First-principles data

With DFT-r2SCAN, we obtain for cobalt arsenide in P6_3mc (remark: doubtful) an elastic Debye temperature of 305.9 K. Measurements on CoAs (orthorhombic MnP-type, Pnma) find a Debye temperature of 397 K (single crystal, calorimetric, heat capacity). With PBE0@PBE, we obtain for a 2D sheet of molybdenum disulphide (uniaxially strained by +1% along a shortest lattice vector, transverse dimensions unchanged) a calculated band gap of 2.76 eV.